Simulation summary

When a mercury-on-zinc substitution in zinc(II) oxide (ZnO) (F-43m) (site fraction 1/16) is calculated with GGA-PBE (remark: doubtful), the calculated largest spacing between adjacent energy levels near the Fermi level is 0.339 eV. Experiment gives undoped ZnO (zinc blende, F-43m) a band gap of 3.27 eV.
We ran r²SCAN+D3(BJ) on B3 aluminum antimonide (110) (d<sub>slab</sub> = 6.6 Å) and found that its electron affinity (EA) is 4.9 eV. In the lab, the (110) surface of AlSb (F-43m) shows an electron affinity of 3.6 eV ((110) face, photoelectric threshold minus the band gap).
When Zn<sub>2</sub>Cd<sub>3</sub>S<sub>3</sub>Se<sub>2</sub> (11-20) (R3m) (d<sub>slab</sub> = 8.1 Å) is calculated with LDA, the electron affinity (EA) is 4.3 eV.
We ran GGA-PBEsol on the (001) surface of VF2 (P42/mnm) (8.1 Å film) and found that its surface energy γ is 1.1 J m⁻².
When Zn<sub>2</sub>SeTe (11-20) (P3m1) (d<sub>slab</sub> = 8.3 Å) is calculated with GGA-PBEsol, the electron affinity (EA) is 3.6 eV.
We ran SevenNet-l3i5 (machine-learned potential) on Sn<sub>3</sub>TiMg<sub>2</sub>O<sub>10</sub> (Cm) and found that its volume is 13 A^3/atom.
When Ru<sub>2</sub>YSi<sub>2</sub> (100) (I4/mmm) (d<sub>slab</sub> = 4.1 Å) is calculated with GGA-PBE, the density of states within about 0.2 eV of the Fermi energy is 0.896 states/eV per atom.
We ran RPBE on anticotunnite sodium sulphide (001) (d<sub>slab</sub> = 4.2 Å) and found that its IP is 2.9 eV.
We ran GGA-PBE on a carbon-on-nitrogen substitution (site 1 of 4) in InSc<sub>5</sub>N<sub>6</sub> (P2/m) (site fraction 1/12) and found that its a-axis lattice constant is 5.591 Å, its lattice constant b is 3.224 Å, its cell parameter along the c axis is 7.893 Å, its mean distance between the dopant and its 6 nearest neighbours is 2.286 Å and its volumetric strain based on volume per atom is 0.978 %.
We ran r²SCAN on Co substituting for Ni (site 1 of 2) in Ni2GeSi (P21/m) (25% Co) and found that its density of states within about 0.4 eV of the Fermi energy is 0.295 states/eV per atom.
When a (11-20)-oriented slab of InScN<sub>2</sub> (t<sub>film</sub> ≈ 8 Å, surface ∥ parent {110}_cubic) is calculated with rev-vdW-DF2, the work function φ is 4.2 eV.
When NbTaC<sub>2</sub> (P-6m2) is calculated with BLYP (remark: doubtful: it includes the strain energy of another functional's geometry), the ΔE<sub>f</sub> is -0.3 eV per atom.
We ran GGA-PBEsol on AlBN<sub>2</sub> (P3m1) and found that its mean clamped-ion dielectric constant is 4.936, its zero-frequency electronic refractive index (directional average) is 2.222 and its birefringence (n<sub>e</sub> − n<sub>o</sub>) is 0.003.
We ran r²SCAN+D3(BJ) on SnPb<sub>3</sub>I<sub>8</sub> (P2/m) and found that its effective mass of electrons is 0.36 mₑ.
When AlScCTe (11-20) (R3m) (d<sub>slab</sub> = 15.2 Å) is calculated with GGA-PBE, the electron affinity (EA) is 4.0 eV.
When an arsenic-on-germanium substitution in Pd<sub>2</sub>SrGe<sub>2</sub> (I4/mmm) (site fraction 1/10) is calculated with optB88-vdW, the density of states within about 0.4 eV of the Fermi energy is 0.539 states/eV per atom.